an estimate of Ce³⁺'s light (r2SCAN+U ΔSCF and a learned potential's force constants, scaled to measurement) gives Sr2Al2SiO7 (Cmm2) an estimated Ce³⁺ 5d→4f emission energy of 3.53 eV.
an estimate of Ce³⁺'s light (r2SCAN+U ΔSCF and a learned potential's force constants, scaled to measurement) predicts that orthorhombic Ba3ZnB5O10(PO4) (Pmn2_1, no. 31) has an estimated Ce³⁺ 5d→4f emission energy of 3.86 eV.
an estimate of Ce³⁺'s light (r2SCAN+U ΔSCF and a learned potential's force constants, scaled to measurement) predicts that suolunite (Ca2Si2O5(OH)2·H2O) has an estimated Ce³⁺ 5d→4f emission energy of 3.51 eV.
an estimate of Ce³⁺'s light (r2SCAN+U ΔSCF and a learned potential's force constants, scaled to measurement) gives delta-Gd2Si2O7 (Pnma, no. 62) an estimated Ce³⁺ 5d→4f emission energy of 3.41 eV.
an estimate of Ce³⁺'s light (r2SCAN+U ΔSCF and a learned potential's force constants, scaled to measurement) predicts that LaGeBO5 stillwellite (P3_1, no. 144) has an estimated Ce³⁺ 5d→4f emission energy of 3.52 eV.
an estimate of Ce³⁺'s light (r2SCAN+U ΔSCF and a learned potential's force constants, scaled to measurement) predicts that Sr3Al2O6 (R-3) has an estimated Ce³⁺ 5d→4f emission energy of 2.73 eV.
an estimate of Ce³⁺'s light (r2SCAN+U ΔSCF and a learned potential's force constants, scaled to measurement) gives monoclinic Rb3GdBr6 (C2, no. 5) an estimated Ce³⁺ 5d→4f emission energy of 3.47 eV.
an estimate of Ce³⁺'s light (r2SCAN+U ΔSCF and a learned potential's force constants, scaled to measurement) predicts that Sr4CaO5 (R-3m) has an estimated Ce³⁺ 5d→4f emission energy of 1.91 eV.
an estimate of Ce³⁺'s light (r2SCAN+U ΔSCF and a learned potential's force constants, scaled to measurement) predicts that orthorhombic Sr2La2O5 (Cmce, no. 64) has an estimated Ce³⁺ 5d→4f emission energy of 2.25 eV.
an estimate of Ce³⁺'s light (r2SCAN+U ΔSCF and a learned potential's force constants, scaled to measurement) predicts that orthorhombic Ca3PbSe4 (Pmmm, no. 47) has an estimated Ce³⁺ 5d→4f emission energy of 2.52 eV.
an estimate of Ce³⁺'s light (r2SCAN+U ΔSCF and a learned potential's force constants, scaled to measurement) gives hexagonal BaAl(BO3)F2 (P6_3/m, no. 176) an estimated Ce³⁺ 5d→4f emission energy of 4.72 eV.
an estimate of Ce³⁺'s light (r2SCAN+U ΔSCF and a learned potential's force constants, scaled to measurement) gives yavapaiite-type BaGe(PO4)2 (C2/m, no. 12) an estimated Ce³⁺ 5d→4f emission energy of 4.03 eV.
an estimate of Ce³⁺'s light (r2SCAN+U ΔSCF and a learned potential's force constants, scaled to measurement) gives tetragonal NaGdO2 (I4_1/amd, no. 141) an estimated Ce³⁺ 5d→4f emission energy of 2.62 eV.
an estimate of Ce³⁺'s light (r2SCAN+U ΔSCF and a learned potential's force constants, scaled to measurement) predicts that hexagonal GdCl3 has an estimated Ce³⁺ 5d→4f emission energy of 3.83 eV.
an estimate of Ce³⁺'s light (r2SCAN+U ΔSCF and a learned potential's force constants, scaled to measurement) predicts that Ba3ZnO4 (Pnma) has an estimated Ce³⁺ 5d→4f emission energy of 2.51 eV.
an estimate of Ce³⁺'s light (r2SCAN+U ΔSCF and a learned potential's force constants, scaled to measurement) predicts that tetragonal Sr2TeF2 (I4/mmm, no. 139) has an estimated Ce³⁺ 5d→4f emission energy of 2.52 eV.
an estimate of Ce³⁺'s light (r2SCAN+U ΔSCF and a learned potential's force constants, scaled to measurement) predicts that orthorhombic La2MgO2Se2 (Ibam, no. 72) has an estimated Ce³⁺ 5d→4f emission energy of 2.45 eV.
an estimate of Ce³⁺'s light (r2SCAN+U ΔSCF and a learned potential's force constants, scaled to measurement) predicts that monoclinic CaH2P2O7 (C2/c, no. 15) has an estimated Ce³⁺ 5d→4f emission energy of 3.82 eV.
an estimate of Ce³⁺'s light (PBEsol ΔSCF and a learned potential's force constants, scaled to measurement) gives monoclinic Gd4Ga2O9 (P2_1/c, no. 14) an estimated Ce³⁺ 5d→4f emission energy of 2.94 eV.
an estimate of Ce³⁺'s light (PBEsol ΔSCF and a learned potential's force constants, scaled to measurement) predicts that orthorhombic TlSrVO4 (P2_12_12_1, no. 19) has an estimated Ce³⁺ 5d→4f emission energy of 2.58 eV.
an estimate of Ce³⁺'s light (r2SCAN+U ΔSCF and a learned potential's force constants, scaled to measurement) gives orthorhombic CaHfO3 (Pnma, no. 62) an estimated Ce³⁺ 5d→4f emission energy of 3.28 eV.
an estimate of Ce³⁺'s light (r2SCAN+U ΔSCF and a learned potential's force constants, scaled to measurement) predicts that La2Si3O9 (P-1) has an estimated Ce³⁺ 5d→4f emission energy of 3.14 eV.
an estimate of Ce³⁺'s light (r2SCAN+U ΔSCF and a learned potential's force constants, scaled to measurement) gives Sr2Mg(BO3)2 (C2/m) an estimated Ce³⁺ 5d→4f emission energy of 2.83 eV.
an estimate of Ce³⁺'s light (PBEsol ΔSCF and a learned potential's force constants, scaled to measurement) predicts that orthorhombic Ca2ZrO4 (Pbca, no. 61) has an estimated Ce³⁺ 5d→4f emission energy of 2.70 eV.
an estimate of Ce³⁺'s light (r2SCAN+U ΔSCF and a learned potential's force constants, scaled to measurement) gives Gd2B4O9 (P-1) an estimated Ce³⁺ 5d→4f emission energy of 3.67 eV.
an estimate of Ce³⁺'s light (r2SCAN+U ΔSCF and a learned potential's force constants, scaled to measurement) gives Sr2CaAlO4F (Fmmm) an estimated Ce³⁺ 5d→4f emission energy of 3.15 eV.
an estimate of Ce³⁺'s light (r2SCAN+U ΔSCF and a learned potential's force constants, scaled to measurement) gives monoclinic BaMg2Ga2N4 (Cm, no. 8) an estimated Ce³⁺ 5d→4f emission energy of 2.25 eV.
an estimate of Ce³⁺'s light (PBEsol ΔSCF and a learned potential's force constants, scaled to measurement) gives monoclinic GdICl2 (P2_1/m, no. 11) an estimated Ce³⁺ 5d→4f emission energy of 3.20 eV.